compound & space group & system & theory & remark & result & experiment \\
\hline
ordered In0.75Al0.25As & Pm & - & r²SCAN+SOC & - & theoretical lowest direct bandgap 0.536 eV & - \\
Hg4Zn2S3Se3 & P3m1 & -0.75% biaxial strain parallel to (0001) & DFT-r2SCAN & - & softest optical mode frequency at q = 0 (negative if unstable) 14.85 1/cm & - \\
ordered Cd0.75Hg0.25TlCl & I-42m & +2.4% equibiaxial strain in (001), other strain components zero & r²SCAN-L & doubtful & density of states within about 0.4 eV of the Fermi energy 0.094 states/eV per atom & - \\
V2Fe & Fddd & - & DFT-PBEsol & - & density of states within about 0.2 eV of the Fermi energy 0.887 states/eV per atom; Voigt–Reuss–Hill shear modulus 69.93 GPa; Young's modulus (Voigt–Reuss–Hill average) 190.4 GPa; Hill-averaged Poisson ratio 0.362; longitudinal wave velocity of the polycrystalline aggregate 6.648 km s⁻¹; S-wave velocity of the polycrystalline material 3.095 km s⁻¹ & - \\
Sr2CdSb2 & Cmc21 & - & PBEsol+D3(BJ) & - & E_form -0.86 eV per atom & - \\
Cs3RbAuBr3 & Amm2 & - & BEEF-vdW & - & E_form -1.62 eV per atom & - \\
Rb2K2OBr2 & I4/mmm & - & DFT-PBEsol & doubtful & ε_s 8.4 & - \\
Ag2Te3Mo3O16 & C2 & - & DFT-r2SCAN & - & cell parameter a 10.34 angstrom; unit-cell parameter b 11.29 angstrom; unit-cell parameter c 7.427 angstrom; ρ 5.539 g cm⁻³; average nearest-neighbor distance 1.870 angstrom; interaxial angle β in the conventional cell 127.8 degrees & b = 11.296 Å (293 K, X-ray diffraction, on the paper's own axes) \\
L12 YPd3 & Pm-3m & - & DFT-HSE06 & - & E_form -1.08 eV per atom & formation enthalpy -316 kJ/mol (give or take 0.067, by direct synthesis calorimetry) \\
Hf3ZrTi2N6 & P4/mmm & - & PET-OMat-S (machine-learned potential) & - & average volume per atom 11.2 Å³ per atom & - \\
Mg2Zn3CdS2Se4 & P1 & - & DFT-PBEsol & - & E_form -0.88 eV per atom & - \\
ZnY2GeO6 & R-3 & - & PET-OMat-S (machine-learned potential) & - & bulk modulus 124 GPa & - \\
Pt7Ni & Fm-3m & - & MEAM (force field) & - & softest optical mode frequency at q = 0 (negative if unstable) 82.47 1/cm & - \\
MgYCu2 & P4/mmm & - & PET-OMat-S (machine-learned potential) & - & Voigt–Reuss–Hill shear modulus 25.53 GPa; Young's modulus (Voigt–Reuss–Hill average) 67.19 GPa; c11 76.39 GPa; c12 49.02 GPa; c13 52.69 GPa; c33 88.14 GPa & - \\
zinc-blende Si0.5Ge0.5 & F-43m & +1% [110] uniaxial strain, lateral dimensions fixed & MS0 & - & ΔE vs. the undeformed cell 1.035 meV per atom; axial stress under uniaxial loading (tensile positive) 1.736 GPa & - \\
C40 VSi2 & P6222 & uniaxial strain ε = +2.4% along [11-20] & DFT-r2SCAN & - & average volume per atom 12.7 Å³ per atom & unstrained VSi2 (P6422): volume 12.82 Å³/atom (diffraction) \\